{"compound": "hexagonal close-packed Os", "system": "at 6 gigapascals", "method": "r2SCAN meta-GGA", "volume per atom [Å3/atom]": 13.8, "measured": "Os (P63/mmc) at ambient pressure: volume = 13.98 Å³/atom (diffraction)"}
{"compound": "Ga₄As₃N", "space_group": "P4̄3m", "method": "PET-OMAD-S (machine-learned potential)", "volume per atom [Å3/atom]": 19.4}